Relaxed structures from a DFT study of Mo on Zr's site in ZrSiO4 (I41/amd)

They can include metastable forms and reference structures, such as a clean host or a free molecule. Learned potentials proposed many of the starting structures, and made any amorphous part.

A periodic cell (MoO168Si42Zr41, charge +2), relaxed in r2SCAN with forces of up to 0.10 eV/Å left:
252
Lattice="-13.2452 0 5.988 -6.6226 -13.2452 0 3.3113 3.3113 14.9701" pbc="T T T"
O -4.69 -8.278 0.303
Si -3.319 -4.975 0.748
O -6.622 -12.704 1.148
O -6.624 -10.211 1.194
O -9.936 -12.799 1.823
O -3.334 -6.206 1.81
O -3.309 -3.756 1.821
Si -6.622 -5.041 2.25
Zr -3.311 -1.656 2.243
Si -6.623 -11.515 2.25
O -7.794 -8.278 2.562
O -5.458 -8.278 2.562
O -5.408 -1.68 2.661
O -1.214 -1.631 2.661
O -12.022 -11.578 3.32
O -7.847 -11.538 3.301
O -7.846 -5.019 3.301
O -5.398 -5.017 3.3
Zr -9.937 -11.597 3.745
Si -6.626 -8.278 3.722
Zr -9.936 -4.959 3.744
Zr -3.305 -4.959 3.743
Si -6.623 -1.669 3.742
O -9.918 -9.487 4.16
O -9.919 -7.069 4.159
O -3.333 -7.069 4.157
O -9.932 -2.875 4.168
O -3.31 -2.873 4.16
O -3.313 -0.436 4.161
O -13.274 -9.496 4.822
O -6.626 -9.494 4.779
O -13.275 -7.066 4.821
O -6.626 -7.061 4.779
O -6.624 -2.892 4.809
O -6.623 -0.444 4.808
O 0.002 -0.418 4.807
Zr -13.249 -11.597 5.242
Zr -6.622 -11.588 5.243
Si -9.933 -8.277 5.25
Zr -13.249 -4.967 5.243
Zr -6.62 -4.967 5.242
Si -9.935 -1.653 5.24
Si -3.311 -1.655 5.237
O -17.797 -11.566 5.674
O -15.349 -11.589 5.659
O -11.154 -11.581 5.66
O -8.716 -11.588 5.656
O -11.153 -4.974 5.661
O -8.713 -4.968 5.657
O -4.529 -4.967 5.655
O -2.091 -4.971 5.656
O -15.442 -8.277 6.337
O -11.165 -8.277 6.304
O -8.712 -8.276 6.314
O -4.541 -8.279 6.311
O -8.715 -1.653 6.312
O -4.532 -1.657 6.307
O -2.09 -1.652 6.308
O -11.158 -1.643 6.31
Si -16.565 -11.581 6.736
Si -9.933 -11.586 6.735
Zr -13.252 -8.278 6.728
Zr -6.623 -8.277 6.743
Si -9.932 -4.967 6.735
Si -3.309 -4.968 6.731
Zr -13.243 -1.651 6.748
Zr -6.62 -1.657 6.74
O -13.258 -10.363 7.159
O -6.623 -10.368 7.151
O -13.257 -6.185 7.158
O -6.617 -6.187 7.151
O -6.618 -3.751 7.16
O -13.246 -3.741 7.163
O -6.624 0.441 7.156
O 0.001 0.44 7.159
O -9.932 -10.365 7.806
O -16.579 -10.348 7.797
O -9.931 -6.187 7.807
O -3.311 -6.186 7.807
O -3.308 -3.75 7.807
O -9.936 -3.745 7.804
O -9.936 0.448 7.812
O -3.311 0.439 7.807
Si -13.247 -11.585 8.232
Si -6.622 -11.585 8.232
Zr -9.931 -8.276 8.241
Zr -3.309 -8.279 8.233
Si -13.245 -4.965 8.234
Si -6.618 -4.97 8.233
Zr -9.929 -1.654 8.232
Zr -3.309 -1.654 8.226
Zr -16.518 -8.278 8.268
O -12.028 -8.274 8.645
O -12.03 -1.63 8.647
O -14.46 -8.275 8.659
O -7.837 -8.276 8.66
O -5.402 -8.274 8.659
O -7.839 -1.653 8.659
O -5.4 -1.657 8.657
O -1.218 -1.658 8.658
O -14.47 -11.58 9.303
O -12.027 -11.586 9.305
O -18.644 -11.535 9.29
O -14.468 -4.972 9.302
O -12.025 -4.964 9.306
O -7.837 -4.971 9.305
O -5.4 -4.971 9.313
O -1.218 1.662 9.305
O 1.22 1.659 9.305
Zr -16.553 -11.597 9.732
Zr -9.933 -11.587 9.728
Si -13.232 -8.274 9.733
Si -6.619 -8.275 9.735
Zr -9.931 -4.966 9.726
Zr -3.31 -4.967 9.722
Si -6.619 -1.656 9.731
Si 0.001 -1.658 9.731
Si -13.243 -1.642 9.729
O -16.577 -9.488 10.145
O -9.936 -9.495 10.156
O -9.933 -7.056 10.157
O -3.309 -7.049 10.155
O -9.935 -2.874 10.15
O -3.31 -2.885 10.154
O -9.937 -0.435 10.156
O -3.31 -0.438 10.157
O -13.241 -9.494 10.802
O -6.615 -9.493 10.81
O -13.24 -7.054 10.802
O -6.62 -7.057 10.812
O -13.244 -2.865 10.797
O -6.619 -2.875 10.808
O -6.617 -0.436 10.806
O -0.004 -0.439 10.808
Zr -13.241 -11.586 11.227
Si -16.564 -8.278 11.235
Si -9.934 -8.275 11.229
Si -3.31 -8.272 11.219
Zr -13.239 -4.963 11.23
Zr -6.62 -4.967 11.223
Si -9.936 -1.658 11.227
Si -3.311 -1.662 11.217
Zr 0 1.657 11.223
O -17.775 -11.588 11.646
O -15.337 -11.585 11.648
O -11.141 -4.965 11.657
O -8.695 -4.965 11.657
O -4.527 -4.966 11.687
O -2.094 -4.968 11.688
O 2.09 1.65 11.654
O -4.529 1.658 11.654
O -2.088 1.661 11.655
O -15.34 -8.278 12.296
O -11.149 -8.274 12.308
O -8.712 -8.277 12.302
O -4.519 -8.257 12.31
O -11.152 -1.659 12.303
O -8.713 -1.66 12.298
O -4.52 -1.677 12.308
O -2.101 -1.677 12.308
Si -16.556 -11.588 12.723
Zr -13.244 -8.276 12.727
Zr -6.628 -8.282 12.724
Si -9.918 -4.966 12.724
Si -3.312 -4.967 12.744
Zr -13.245 -1.654 12.727
Zr -6.63 -1.651 12.722
Zr 0.007 -1.651 12.722
Si -3.309 1.669 12.722
O -13.244 -6.185 13.15
O -13.244 -3.746 13.148
O -13.241 -10.371 13.151
O -6.613 -10.367 13.154
O -6.571 -6.19 13.166
O -6.571 -3.743 13.166
O -6.612 0.431 13.152
O -0.007 0.432 13.154
O -16.558 -10.369 13.797
O -9.93 -10.371 13.809
O -9.905 -6.18 13.806
O -9.906 -3.752 13.807
O -9.929 0.437 13.796
O -3.309 0.442 13.796
O -3.312 -6.134 13.905
O -3.312 -3.8 13.905
Zr -9.931 -8.279 14.224
Zr -3.311 -8.32 14.188
Si -13.242 -4.966 14.221
Si -6.55 -4.967 14.217
Zr -9.932 -1.653 14.221
Zr -3.311 -1.614 14.187
Si -6.618 1.654 14.222
Si 0.001 1.655 14.223
O -14.463 -8.276 14.647
O -7.83 -8.276 14.644
O -7.83 -1.66 14.643
O -12.021 -8.275 14.651
O -5.382 -8.255 14.658
O -12.022 -1.659 14.65
O -5.381 -1.679 14.657
O -1.24 -1.679 14.656
O -14.457 -4.966 15.305
O -12.016 -4.967 15.292
O -7.738 -4.968 15.322
O -5.246 -4.967 15.274
O -5.396 1.644 15.295
O -1.22 1.646 15.296
O -7.837 1.652 15.296
O 1.222 1.664 15.296
Si -13.244 -8.277 15.72
Si -6.615 -8.27 15.719
Zr -9.93 -4.969 15.703
Mo -3.313 -4.966 15.719
Si -6.614 -1.666 15.718
Zr -9.934 1.654 15.717
Zr -3.311 1.652 15.73
O -16.554 -9.497 16.147
O -9.929 -9.504 16.149
O -9.923 -7.058 16.143
O -9.922 -2.886 16.145
O -3.312 -0.54 16.118
O -9.929 -0.443 16.143
O -3.312 -3.033 16.163
O -13.246 -9.498 16.794
O -13.244 -7.059 16.798
O -6.601 -7.039 16.783
O -13.244 -2.877 16.797
O -6.6 -2.898 16.781
O -6.621 -0.451 16.796
Si -9.931 -8.278 17.216
Zr -13.25 -4.968 17.212
Si -9.93 -1.663 17.215
Zr -6.626 1.651 17.212
Zr -6.667 -4.968 17.251
O -11.17 -4.97 17.636
O -8.73 -4.97 17.648
O -8.714 1.649 17.643
O -4.527 1.632 17.632
O -15.345 -8.258 18.297
O -11.152 -8.277 18.288
O -11.151 -1.662 18.288
O -8.711 -1.671 18.29
Zr -13.239 -8.283 18.711
Si -9.961 -4.971 18.716
Si -9.935 1.641 18.71
O -6.628 2.878 19.136
O -13.295 -6.19 19.153
O -13.296 -3.744 19.152
O -9.935 0.434 19.794
O -9.935 2.868 19.784
Si -13.32 -4.966 20.205
O -12.037 -1.658 20.63

A periodic cell (MoO168Si42Zr41, atomic moments summing to 1.9 μB), relaxed in r2SCAN:
252
Lattice="-13.2452 0 5.988 -6.6226 -13.2452 0 3.3113 3.3113 14.9701" pbc="T T T"
O -4.598 -8.272 0.351
Si -3.313 -4.964 0.749
O -6.625 -10.32 1.121
O -6.623 -12.779 1.181
O -9.936 -12.803 1.823
O -3.319 -6.184 1.823
O -3.31 -3.745 1.821
Si -6.624 -11.525 2.217
Zr -3.31 -1.65 2.243
Si -6.621 -4.937 2.256
O -7.819 -8.255 2.65
O -5.432 -8.258 2.65
O -5.401 -1.65 2.67
O -1.22 -1.646 2.667
O -12.025 -11.579 3.317
O -7.839 -11.546 3.307
O -5.409 -11.544 3.305
O -7.841 -4.952 3.323
O -5.402 -4.95 3.323
Zr -9.929 -11.587 3.738
Zr -9.935 -4.96 3.744
Zr -3.307 -4.96 3.744
Si -6.622 -1.648 3.741
Si -6.625 -8.261 3.762
O -9.924 -9.488 4.161
O -9.926 -7.057 4.162
O -3.326 -7.057 4.162
O -9.934 -2.875 4.168
O -3.309 -2.87 4.167
O -3.308 -0.43 4.167
O -13.257 -9.489 4.816
O -6.627 -9.482 4.816
O -13.258 -7.055 4.817
O -6.624 -7.042 4.819
O -6.621 -2.865 4.817
O -6.622 -0.428 4.813
O 0.001 -0.424 4.808
Zr -13.246 -11.583 5.237
Zr -6.624 -11.585 5.227
Si -9.938 -8.273 5.24
Zr -13.246 -4.958 5.242
Zr -6.62 -4.949 5.248
Si -9.931 -1.653 5.239
Si -3.309 -1.65 5.239
O -17.768 -11.605 5.654
O -15.332 -11.585 5.664
O -11.153 -11.581 5.662
O -8.714 -11.586 5.661
O -11.153 -4.968 5.664
O -8.713 -4.964 5.666
O -4.528 -4.965 5.666
O -2.089 -4.969 5.663
O -15.389 -8.278 6.315
O -11.162 -8.274 6.306
O -8.718 -8.272 6.312
O -4.537 -8.274 6.31
O -11.15 -1.651 6.312
O -8.712 -1.652 6.312
O -4.529 -1.65 6.311
O -2.089 -1.65 6.311
Si -16.557 -11.588 6.731
Si -9.934 -11.586 6.735
Zr -13.261 -8.271 6.728
Si -9.934 -4.964 6.737
Si -3.307 -4.967 6.739
Zr -13.245 -1.632 6.736
Zr -6.621 -1.646 6.738
Zr -6.626 -8.27 6.751
O -13.249 -10.359 7.16
O -6.626 -10.364 7.157
O -13.25 -6.18 7.161
O -6.622 -6.178 7.164
O -13.243 -3.737 7.16
O -6.62 -3.74 7.164
O -6.62 0.445 7.16
O 0 0.441 7.155
O -16.56 -10.367 7.804
O -9.933 -10.365 7.806
O -9.935 -6.184 7.81
O -3.308 -6.186 7.812
O -9.933 -3.744 7.809
O -3.306 -3.745 7.807
O -9.933 0.442 7.81
O -3.312 0.44 7.809
Si -13.246 -11.58 8.232
Si -6.625 -11.586 8.229
Zr -16.55 -8.278 8.231
Zr -9.94 -8.276 8.233
Zr -3.311 -8.278 8.232
Si -13.243 -4.957 8.232
Si -6.62 -4.96 8.238
Zr -9.934 -1.651 8.232
Zr -3.31 -1.654 8.232
O -14.468 -8.271 8.653
O -12.031 -8.272 8.65
O -7.845 -8.267 8.658
O -5.407 -8.273 8.659
O -5.403 -1.651 8.657
O -1.217 -1.652 8.656
O -12.024 -1.646 8.656
O -7.841 -1.648 8.659
O -14.467 -11.582 9.303
O -12.027 -11.582 9.304
O -14.463 -4.96 9.305
O -12.024 -4.96 9.306
O -7.84 -4.962 9.308
O -5.399 -4.963 9.308
O -1.223 1.655 9.301
O 1.217 1.656 9.302
Zr -16.564 -11.588 9.723
Zr -9.935 -11.588 9.731
Si -13.246 -8.272 9.727
Si -6.626 -8.274 9.733
Zr -9.929 -4.964 9.731
Zr -3.307 -4.964 9.738
Si -6.622 -1.652 9.731
Si 0.002 -1.654 9.73
Si -13.245 -1.646 9.726
O -16.571 -9.49 10.148
O -3.31 -2.868 10.136
O -9.937 -9.495 10.153
O -9.934 -7.057 10.155
O -3.31 -7.061 10.171
O -9.932 -2.872 10.154
O -9.936 -0.432 10.155
O -3.312 -0.434 10.167
O -13.247 -9.492 10.799
O -6.642 -9.501 10.795
O -13.246 -7.052 10.799
O -6.619 -7.055 10.807
O -13.244 -2.865 10.8
O -6.627 -2.87 10.805
O -6.615 -0.433 10.804
O -0.007 -0.436 10.805
Zr -13.247 -11.585 11.224
Si -16.562 -8.274 11.227
Si -9.932 -8.277 11.227
Si -3.311 -8.303 11.223
Zr -13.241 -4.959 11.227
Zr -6.607 -4.962 11.234
Si -9.933 -1.653 11.226
Si -3.311 -1.666 11.226
Zr -0.001 1.658 11.225
O -17.78 -11.589 11.643
O -15.34 -11.587 11.645
O -4.525 -4.914 11.647
O -2.094 -4.912 11.646
O -2.095 1.653 11.649
O 2.091 1.656 11.648
O -11.145 -4.963 11.654
O -8.702 -4.965 11.656
O -4.533 1.657 11.652
O -4.547 -8.358 12.27
O -15.339 -8.274 12.293
O -11.153 -8.276 12.299
O -8.713 -8.276 12.3
O -11.152 -1.655 12.3
O -8.712 -1.654 12.299
O -4.524 -1.69 12.309
O -2.098 -1.692 12.309
Si -16.56 -11.589 12.717
Zr -13.245 -8.273 12.721
Zr -6.612 -8.282 12.725
Si -9.922 -4.965 12.724
Si -3.309 -5.013 12.732
Zr -6.622 -1.655 12.726
Zr 0.002 -1.657 12.726
Zr -13.244 -1.649 12.723
Si -3.312 1.65 12.724
O -13.246 -10.367 13.146
O -6.633 -10.375 13.143
O -13.24 -6.181 13.146
O -13.24 -3.743 13.148
O -6.622 0.438 13.146
O -6.576 -6.184 13.158
O -6.593 -3.744 13.163
O -0.003 0.433 13.15
O -3.307 -6.346 13.596
O -16.561 -10.368 13.784
O -9.934 -10.374 13.796
O -9.921 -6.183 13.799
O -9.919 -3.746 13.8
O -9.935 0.437 13.791
O -3.311 0.425 13.791
O -3.312 -3.862 13.903
Zr -9.932 -8.278 14.218
Zr -3.311 -8.271 14.208
Si -13.237 -4.963 14.221
Si -6.557 -4.966 14.234
Zr -9.932 -1.653 14.221
Zr -3.31 -1.671 14.222
Si -6.623 1.658 14.219
Si -0.002 1.655 14.22
O -14.462 -8.274 14.641
O -12.024 -8.268 14.642
O -7.846 -8.275 14.646
O -5.411 -8.293 14.637
O -12.023 -1.652 14.646
O -7.839 -1.654 14.646
O -1.222 -1.653 14.648
O -5.399 -1.65 14.647
O -14.458 -4.965 15.293
O -12.016 -4.964 15.291
O -7.792 -4.968 15.3
O -5.337 -4.962 15.323
O -7.843 1.656 15.29
O -5.402 1.655 15.29
O -1.221 1.657 15.294
O 1.217 1.658 15.293
Si -13.242 -8.274 15.716
Si -6.623 -8.276 15.714
Zr -9.925 -4.966 15.712
Si -6.62 -1.652 15.719
Zr -9.936 1.656 15.71
Zr -3.312 1.662 15.715
Mo -3.313 -4.857 15.857
O -16.557 -9.501 16.111
O -9.935 -9.492 16.142
O -9.931 -7.052 16.142
O -9.928 -2.877 16.142
O -3.31 -2.835 16.137
O -9.933 -0.438 16.14
O -3.309 -0.424 16.139
O -13.227 -9.499 16.78
O -13.249 -7.056 16.792
O -6.621 -7.055 16.788
O -13.237 -2.873 16.792
O -6.614 -2.873 16.791
O -6.623 -0.434 16.791
Si -9.935 -8.272 17.215
Zr -13.255 -4.964 17.219
Zr -6.635 -4.967 17.215
Si -9.933 -1.656 17.215
Zr -6.623 1.661 17.213
O -11.16 -4.964 17.639
O -8.72 -4.962 17.64
O -8.716 1.657 17.636
O -4.529 1.656 17.637
O -15.32 -8.36 18.257
O -11.154 -8.27 18.288
O -11.154 -1.657 18.286
O -8.713 -1.657 18.287
Zr -13.255 -8.281 18.712
Si -9.945 -4.961 18.711
Si -9.935 1.656 18.712
O -13.291 -6.184 19.144
O -13.273 -3.745 19.149
O -6.611 2.873 19.131
O -9.935 0.432 19.781
O -9.935 2.861 19.797
Si -13.313 -4.966 20.22
O -12.027 -1.656 20.634

A periodic cell (MoO168Si42Zr41, charge -1, atomic moments summing to 2.8 μB), relaxed in r2SCAN:
252
Lattice="-13.2452 0 5.988 -6.6226 -13.2452 0 3.3113 3.3113 14.9701" pbc="T T T"
O -4.535 -8.278 0.348
Si -3.312 -4.966 0.747
O -6.622 -12.819 1.19
O -6.623 -10.385 1.161
O -9.931 -12.81 1.821
O -3.307 -6.18 1.826
O -3.313 -3.747 1.822
Si -6.623 -11.588 2.243
Si -6.622 -4.97 2.245
Zr -3.311 -1.656 2.245
O -5.399 -1.652 2.673
O -1.221 -1.658 2.672
O -7.878 -8.279 2.777
O -5.369 -8.279 2.777
O -12.028 -11.594 3.316
O -7.839 -11.583 3.327
O -7.838 -4.973 3.329
O -5.406 -4.974 3.329
Zr -9.933 -11.586 3.741
Zr -9.932 -4.97 3.743
Zr -3.313 -4.97 3.744
Si -6.621 -1.653 3.74
Si -6.624 -8.279 3.814
O -9.953 -9.501 4.173
O -9.954 -7.054 4.174
O -3.294 -7.055 4.174
O -9.933 -2.878 4.168
O -3.311 -2.876 4.168
O -3.31 -0.435 4.168
O -13.243 -9.495 4.81
O -13.243 -7.056 4.81
O -6.622 -2.871 4.816
O -6.623 -0.434 4.814
O 0 -0.44 4.816
O -6.624 -9.504 4.863
O -6.624 -7.054 4.863
Zr -13.248 -11.586 5.235
Zr -6.623 -11.597 5.247
Si -9.943 -8.278 5.24
Zr -13.247 -4.96 5.238
Zr -6.622 -4.96 5.248
Si -9.932 -1.656 5.238
Si -3.31 -1.655 5.239
O -17.769 -11.599 5.655
O -15.332 -11.587 5.666
O -11.156 -11.59 5.663
O -8.715 -11.589 5.667
O -11.155 -4.963 5.667
O -8.715 -4.965 5.669
O -4.529 -4.965 5.67
O -2.09 -4.964 5.667
O -15.339 -8.277 6.297
O -11.159 -8.277 6.317
O -8.721 -8.278 6.315
O -4.529 -8.279 6.315
O -11.149 -1.657 6.312
O -8.712 -1.655 6.311
O -4.53 -1.655 6.311
O -2.09 -1.656 6.311
Si -16.558 -11.59 6.733
Si -9.937 -11.588 6.735
Zr -13.255 -8.274 6.729
Si -9.936 -4.966 6.739
Si -3.309 -4.967 6.742
Zr -6.622 -1.652 6.736
Zr -13.245 -1.638 6.73
Zr -6.624 -8.278 6.766
O -13.246 -10.366 7.159
O -6.625 -10.375 7.176
O -13.245 -6.183 7.161
O -6.627 -6.182 7.175
O -13.244 -3.742 7.16
O -6.626 -3.743 7.162
O -6.623 0.439 7.16
O 0.001 0.431 7.163
O -16.554 -10.375 7.812
O -9.936 -10.37 7.809
O -9.936 -6.185 7.811
O -3.31 -6.188 7.81
O -9.934 -3.746 7.811
O -3.309 -3.745 7.81
O -9.935 0.436 7.807
O -3.314 0.436 7.804
Si -13.247 -11.585 8.232
Zr -16.556 -8.277 8.216
Zr -9.941 -8.278 8.233
Zr -3.308 -8.278 8.234
Si -13.244 -4.961 8.232
Si -6.625 -4.959 8.239
Zr -9.935 -1.654 8.233
Zr -3.311 -1.657 8.234
Si -0.001 1.647 8.24
O -14.466 -8.278 8.649
O -12.028 -8.277 8.659
O -7.847 -8.277 8.663
O -5.407 -8.281 8.663
O -12.023 -1.658 8.661
O -7.844 -1.654 8.655
O -5.406 -1.652 8.655
O -1.215 -1.656 8.655
O -18.652 -11.584 9.315
O -14.466 -11.587 9.304
O -12.027 -11.586 9.303
O -14.463 -4.963 9.306
O -12.024 -4.966 9.305
O -7.844 -4.959 9.31
O -5.403 -4.959 9.302
O -1.222 1.646 9.309
O 1.22 1.648 9.309
Zr -16.56 -11.585 9.73
Si -13.25 -8.279 9.727
Si -6.627 -8.28 9.737
Zr -9.93 -4.966 9.734
Zr -3.31 -4.967 9.743
Si -13.245 -1.658 9.728
Si -6.625 -1.653 9.729
Si 0.004 -1.656 9.729
Zr -3.312 1.654 9.73
O -3.313 -0.431 10.136
O -16.541 -9.501 10.161
O -9.935 -9.498 10.154
O -9.934 -7.059 10.156
O -3.311 -7.071 10.15
O -9.932 -2.874 10.156
O -3.311 -2.863 10.15
O -9.932 -0.435 10.155
O -13.249 -9.498 10.8
O -6.637 -9.505 10.8
O -13.249 -7.059 10.799
O -6.628 -7.059 10.803
O -13.243 -2.877 10.801
O -6.626 -2.871 10.801
O -6.634 -0.43 10.795
O 0.013 -0.434 10.797
Si -16.552 -8.278 11.229
Si -9.932 -8.28 11.228
Si -3.311 -8.293 11.223
Zr -13.245 -4.968 11.225
Zr -6.604 -4.965 11.233
Si -9.93 -1.654 11.228
Si -3.311 -1.642 11.223
Zr -6.623 1.654 11.226
Zr 0 1.652 11.232
O -4.529 -4.967 11.621
O -2.091 -4.967 11.618
O -17.777 -11.595 11.655
O -15.337 -11.593 11.651
O -11.152 -4.968 11.651
O -8.712 -4.968 11.652
O -2.095 1.649 11.651
O -4.532 1.651 11.651
O 2.094 1.662 11.652
O -15.334 -8.279 12.304
O -11.154 -8.281 12.296
O -8.713 -8.281 12.3
O -4.545 -8.327 12.273
O -11.152 -1.656 12.298
O -8.712 -1.656 12.301
O -4.544 -1.608 12.274
O -2.078 -1.607 12.273
Zr -13.245 -8.279 12.723
Zr -6.613 -8.276 12.726
Si -9.93 -4.97 12.723
Si -3.309 -4.967 12.723
Zr -13.243 -1.661 12.723
Zr -6.612 -1.659 12.723
Zr -0.009 -1.66 12.724
Si -3.313 1.641 12.728
Si -9.933 1.652 12.724
O -13.245 -10.37 13.148
O -6.631 -10.372 13.148
O -13.239 -6.188 13.144
O -6.611 -6.185 13.147
O -13.238 -3.75 13.145
O -6.611 -3.749 13.146
O -6.631 0.438 13.145
O 0.008 0.436 13.147
O -3.31 -6.274 13.644
O -3.31 -3.66 13.643
O -16.556 -10.373 13.793
O -9.936 -10.375 13.792
O -9.935 -6.191 13.794
O -9.935 -3.749 13.794
O -9.932 0.433 13.797
O -3.312 0.429 13.804
Zr -9.931 -8.286 14.22
Zr -3.311 -8.223 14.212
Si -13.24 -4.969 14.219
Si -6.591 -4.967 14.231
Zr -9.93 -1.659 14.221
Zr -3.31 -1.712 14.213
Si -6.624 1.654 14.22
Si 0 1.654 14.221
O -14.46 -8.281 14.644
O -12.023 -8.279 14.641
O -7.845 -8.278 14.649
O -5.41 -8.287 14.638
O -12.023 -1.658 14.642
O -7.845 -1.658 14.649
O -5.409 -1.646 14.638
O -1.212 -1.647 14.638
O -14.462 -4.968 15.283
O -12.021 -4.969 15.29
O -7.842 -4.967 15.281
O -5.4 -4.966 15.319
O -7.844 1.653 15.292
O -5.406 1.653 15.292
O -1.218 1.656 15.294
O 1.218 1.654 15.294
Si -13.24 -8.281 15.717
Si -6.621 -8.279 15.717
Zr -9.931 -4.971 15.715
Si -6.62 -1.655 15.717
Zr -3.312 1.637 15.712
Zr -9.934 1.655 15.719
Mo -3.314 -4.967 16.039
O -16.555 -9.505 16.125
O -9.936 -9.504 16.141
O -9.935 -7.063 16.142
O -9.934 -2.876 16.143
O -3.312 -2.861 16.132
O -9.935 -0.438 16.143
O -3.31 -0.427 16.16
O -13.232 -9.503 16.784
O -13.24 -7.061 16.787
O -6.627 -7.064 16.796
O -13.24 -2.875 16.787
O -6.625 -2.869 16.796
O -6.621 -0.435 16.791
Si -9.936 -8.284 17.213
Zr -13.26 -4.968 17.216
Zr -6.628 -4.966 17.199
Si -9.935 -1.657 17.216
Zr -6.621 1.656 17.215
O -11.155 -4.967 17.637
O -8.717 -4.967 17.632
O -8.713 1.658 17.64
O -4.531 1.656 17.641
O -15.323 -8.326 18.261
O -11.155 -8.28 18.287
O -11.155 -1.656 18.288
O -8.715 -1.653 18.288
Zr -13.255 -8.276 18.711
Si -9.936 -4.964 18.707
Si -9.932 1.669 18.716
O -13.257 -6.185 19.133
O -13.257 -3.75 19.133
O -6.614 2.873 19.134
O -9.933 0.44 19.781
O -9.932 2.881 19.793
Si -13.28 -4.967 20.217
O -12.021 -1.657 20.637
